Computed values

V<sub>6</sub>WMn<sub>2</sub> (C2/m, monoclinic) by r²SCAN -> average volume per atom 13 Å^3/atom
PdNb<sub>3</sub>S<sub>6</sub> (R-3, rhombohedral) by r²SCAN -> average volume per atom 19 Å^3/atom
La<sub>3</sub>InSn<sub>3</sub> (C2/m, monoclinic) by r²SCAN -> average volume per atom 31 Å^3/atom
ZrPd<sub>5</sub>Sn (P4/mmm, tetragonal) by r²SCAN -> average volume per atom 17 Å^3/atom
NaTiF<sub>4</sub> (Pbcn, orthorhombic) by r2SCAN+U -> average volume per atom 13 Å^3/atom; vs lab value: volume = 13.21 Å³/atom (diffraction)
FrTi<sub>3</sub>F<sub>9</sub> (C2/m, monoclinic) by r2SCAN+U -> average volume per atom 16 Å^3/atom
Ta4In (C2/m) by r²SCAN -> average volume per atom 19 Å^3/atom
Zn<sub>3</sub>GaAl (C2/m, monoclinic) by r²SCAN -> average volume per atom 16 Å^3/atom
FeVTe4 (C2/m) by r2SCAN+rVV10 -> average volume per atom 26 Å^3/atom
Ca<sub>3</sub>Ni<sub>8</sub>Pt (R-3m, rhombohedral) by r²SCAN -> average volume per atom 15 Å^3/atom
CsGaHfCl<sub>6</sub> (P-31c, trigonal) by r2SCAN+rVV10 -> average volume per atom 35 Å^3/atom
ZrCo<sub>6</sub>Zn<sub>6</sub> (Immm, orthorhombic) by r²SCAN -> average volume per atom 13 Å^3/atom
Li<sub>4</sub>NiSi<sub>2</sub>O<sub>7</sub> (P1, triclinic) by r2SCAN+U -> average volume per atom 10 Å^3/atom
V10Ga6N (P-31m) by r²SCAN -> average volume per atom 13 Å^3/atom
EuGa2Te4 (Cccm) by r2SCAN+rVV10 -> average volume per atom 32 Å^3/atom
Ba<sub>2</sub>Sr<sub>2</sub>Mg<sub>3</sub> (R-3m, rhombohedral) by r²SCAN -> average volume per atom 45 Å^3/atom
NaCa<sub>2</sub>TcO<sub>5</sub> (Immm, orthorhombic) by r²SCAN -> average volume per atom 13 Å^3/atom
SrTiSn3 (P63/mmc) by r²SCAN -> average volume per atom 27 Å^3/atom
Y<sub>3</sub>Rh<sub>7</sub>P<sub>2</sub> (Cmmm, orthorhombic) by r²SCAN -> average volume per atom 17 Å^3/atom
NaYbFeO<sub>3</sub> (C2/m, monoclinic) by r2SCAN+U -> average volume per atom 12 Å^3/atom
Ba<sub>2</sub>InGa<sub>2</sub>As<sub>4</sub> (C2/m, monoclinic) by r2SCAN+rVV10 -> average volume per atom 26 Å^3/atom
PuCuZnP2 (P3m1) by r²SCAN -> average volume per atom 18 Å^3/atom
RbLiY2Se4 (Cmcm) by r2SCAN+rVV10 -> average volume per atom 27 Å^3/atom
Rb4GeTcS6 (P1) by r2SCAN+rVV10 -> average volume per atom 30 Å^3/atom